DFT (PBE) run on TiPd (space group Pmma), at 9 GPa finished: average DOS within approximately ±0.4 eV of the Fermi level = 1.150 states/eV per atom
r2SCAN meta-GGA run on orthorhombic HgGeMgO3 (space group #25), at p = 12 GPa (remark: doubtful) finished: average DOS within approximately ±0.4 eV of the Fermi level = 0.048 states/eV per atom
DFT-LDA run on Mn4CoP (space group P4/mcc) finished: average DOS within approximately ±0.4 eV of the Fermi level = 1.320 states/eV per atom
rSCAN run on monoclinic V3TiO8 (space group #10), at p = 5 GPa finished: average DOS within approximately ±0.4 eV of the Fermi level = 0.399 states/eV per atom, spin polarization P close to the Fermi level = 99.48 %, maximum atom-resolved spin moment = 1.285 Bohr magnetons
DFT (PBE) run on monoclinic CoMnTa6C8 (space group #12), +2% (100) biaxial strain finished: average DOS within approximately ±0.4 eV of the Fermi level = 0.475 states/eV per atom
DFT-LDA run on hexagonal Mo2ZrN3 (space group #182), +1.2% (11-20) biaxial strain finished: average DOS within approximately ±0.4 eV of the Fermi level = 0.402 states/eV per atom, strain-induced change in total energy = 5.357 meV per atom, average of the two in-plane principal stresses (tension taken as positive) = 7.086 GPa
r2SCAN meta-GGA run on TiNb4VN6 (space group Pmm2), at 4 GPa finished: average DOS within approximately ±0.4 eV of the Fermi level = 0.500 states/eV per atom
DFT (PBEsol) run on tetragonal MgCaTe2Se8 (space group #82) finished: average DOS within approximately ±0.4 eV of the Fermi level = 0.471 states/eV per atom
DFT (PBE) run on MnPd2Sb (space group P4/mmm), spins alternating (001) planes finished: average DOS within approximately ±0.4 eV of the Fermi level = 0.499 states/eV per atom, maximum atom-resolved spin moment = 3.807 Bohr magnetons, energy relative to the FM-initialized state = -153.4 meV per Mn atom [expt.: MnPd2Sb (Fm-3m): ordered moment 4.4 μB (for Mn, magnetic and neutron diffraction study)]
DFT-LDA run on trigonal ordered CuS0.5Se0.5 (space group #156), +1.5% axial strain along [0001] at fixed cross-section finished: average DOS within approximately ±0.4 eV of the Fermi level = 0.352 states/eV per atom
r2SCAN meta-GGA run on hexagonal Sn4Ru6YLa (space group #191) finished: average DOS within approximately ±0.4 eV of the Fermi level = 0.864 states/eV per atom, spin polarization P close to the Fermi level = -27.58 %, maximum atom-resolved spin moment = 0.636 Bohr magnetons
AM05 run on hexagonal Ti2TaC2Si (space group #187) (remark: doubtful: the average over energy may be far from the value at the Fermi level itself, and can even change the other way) finished: average DOS within approximately ±0.4 eV of the Fermi level = 0.359 states/eV per atom